DFT results

r2SCAN run on NbNiCo4 (space group F-43m) finished: lowest zone-centre optic mode frequency (negative when imaginary) = 98.07 cm^-1
DD-r2SCANH run on BaFGeSc (space group P4/nmm), (110) in-plane biaxial strain of +2% finished: calculated bandgap = 1.5 eV
MS-PBEl run on Al4As3P (space group R3m) finished: hole eff. mass (directional harmonic avg.) = 0.308 m0
B1WC run on HgPb3Se3Te (space group R3m), under 2 GPa pressure finished: average volume per atom = 26 Å^3/atom
HSE06 run on NbV4W intermetallic (space group F-43m) finished: bulk modulus = 242 GPa
HSE06 run on scandium copper selenide (ScCuSe2) (space group C2/m) finished: average volume per atom = 21 Å^3/atom
LDA run on BaIKSe (space group P4/mmm) finished: enthalpy of formation = -1.8 eV atom⁻¹
r2SCAN run on Al3AsInSb3 (space group Cm), under 3 GPa pressure finished: calculated Eg^dir = 0.880 eV
optB86b-vdW run on IrSn2 intermetallic (space group Fm-3m) finished: calculated bandgap = 0.0 eV [experimental value: band gap 0 eV (a metal, no gap)]
PBEsol run on CSi (space group P4_2/mnm), uniaxially strained by -1% along [100] finished: average volume per atom = 11 Å^3/atom [experimental value: unstrained CSi (R3m): volume 10.36 Å³/atom (diffraction)]
r2SCAN+rVV10 run on lithium indium telluride (LiInTe2) (space group P-3m1), uniaxially strained by +1.5% along [11-20] finished: average volume per atom = 27 Å^3/atom
r2SCAN+D3(BJ)-ATM run on HfTiSi2S8 (space group I-4m2) (remark: without LO-TO splitting) finished: highest Γ-point phonon frequency = 611 cm^-1
r2SCAN run on magnesium cadmium zinc sulfide (MgCdZn3S5) (space group R3m), (0001) in-plane biaxial strain of -2% finished: strain perpendicular to the (0001) plane = 1.369 %
PET-OMat-S (machine-learned potential) run on potassium silver carbide (KAgC2) (space group P4/mmm), (110) in-plane biaxial strain of -2.25% finished: E(ε) − E(0) = 13.27 meV atom⁻¹, avg. in-plane stress (+ = tension) = -4.006 GPa
HSE06 run on CuAuAgIn intermetallic (space group P4_2/mmc) finished: calculated bandgap = 0.0 eV
MACE-MPA-0 (machine-learned potential) run on Ba2Pd (space group I4/mmm) finished: enthalpy of formation = -0.4 eV atom⁻¹